DFT results

ScAg2Ga2 (R-3m) by DFT (r2SCAN) → atomic volume 17.7 Å³/atom
Hf3Mn4P4 (Immm) by DFT (r2SCAN) → atomic volume 14.2 Å³/atom
N2 Pd1 Pt1 Sr2 (Pmmm, #47) by DFT (r2SCAN) → atomic volume 18.8 Å³/atom
Ba1 Eu1 H2 I2 (P4mm, #99) by r2SCAN+rVV10 → atomic volume 26.2 Å³/atom
Mg4 Na1 O12 V3 (I-42d, #122) by DFT (r2SCAN) → atomic volume 11.3 Å³/atom; vs experiment: volume = 11.45 Å³/atom (diffraction)
Cu1 Hf1 Rb1 Te3 (P21/m, #11) by r2SCAN+rVV10 → atomic volume 31.1 Å³/atom
Hf4 Ir1 Si1 (P4/mcc, #124) by DFT (r2SCAN) → atomic volume 19.2 Å³/atom
Ag3 Au12 Cr1 (P4/mmm, #123) by DFT (r2SCAN) → atomic volume 17.3 Å³/atom
Ag3 Ge2 Sc3 Si1 (P-62m, #189) by DFT (r2SCAN) → atomic volume 18.1 Å³/atom
Cs1 I1 N1 (C2/m, #12) by r2SCAN+rVV10 → atomic volume 46.9 Å³/atom
Eu2 Ir3 Rh1 (R-3m, #166) by DFT (r2SCAN) → atomic volume 18.4 Å³/atom
ordered Mg0.75Zn0.25O (Cmmm, #65) by DFT (r2SCAN) → atomic volume 9.4 Å³/atom
Ga1 K1 Te3 (P1, #1) by r2SCAN+rVV10 → atomic volume 37.7 Å³/atom
RbKBeBr4 (P21/m) by r2SCAN+rVV10 → atomic volume 30.5 Å³/atom
Ge3 Ru3 Sc2 Zr1 (Amm2, #38) by DFT (r2SCAN) → atomic volume 16.3 Å³/atom
Cd1 Mg1 O8 Pu2 (Cmmm, #65) by DFT (r2SCAN) → atomic volume 13.1 Å³/atom
Br6 Cl1 S1 Ta3 (P3m1, #156) by r2SCAN+rVV10 → atomic volume 24.6 Å³/atom
As1 La1 N1 Rh1 (P4/nmm, #129) by DFT (r2SCAN) → atomic volume 17.1 Å³/atom
HfTi2Pd9 (P4/mmm) by DFT (r2SCAN) → atomic volume 15.1 Å³/atom
Bi1 Po3 Sb1 (R3m, #160) by r2SCAN+rVV10 → atomic volume 35.8 Å³/atom
Ag4 Sb1 Sn1 (P4mm, #99) by DFT (r2SCAN) → atomic volume 20.8 Å³/atom
Cr2 Mn1 Ni3 O24 P6 (R3, #146) by r2SCAN+U → atomic volume 11.4 Å³/atom
Rh1 Sc2 Si1 (Amm2, #38) by DFT (r2SCAN) → atomic volume 18.0 Å³/atom
Ca5 Mg2 Ni2 (Cmce, #64) by DFT (r2SCAN) → atomic volume 28.2 Å³/atom
Ti1 Y1 (Pbcm, #57) by DFT (r2SCAN) → atomic volume 25.7 Å³/atom
Cr5 Mo3 (Cmmm, #65) by DFT (r2SCAN) → atomic volume 14.2 Å³/atom
Ag1 Na1 P1 Rb1 (P21/m, #11) by r2SCAN+rVV10 → atomic volume 27.2 Å³/atom
Am1 O12 P4 Tl2 (I-4, #82) by DFT (r2SCAN) → atomic volume 15.6 Å³/atom
Heusler LiNi2Ge (Fm-3m) by DFT (r2SCAN) → atomic volume 11.1 Å³/atom
Ag1 Ba6 In1 (I4/mmm, #139) by DFT (r2SCAN) → atomic volume 51.8 Å³/atom
Ag1 Sb1 Sn1 (F-43m, #216) by r2SCAN+rVV10 → atomic volume 25.9 Å³/atom
Y2MgZn2 (Cmmm) by DFT (r2SCAN) → atomic volume 23.2 Å³/atom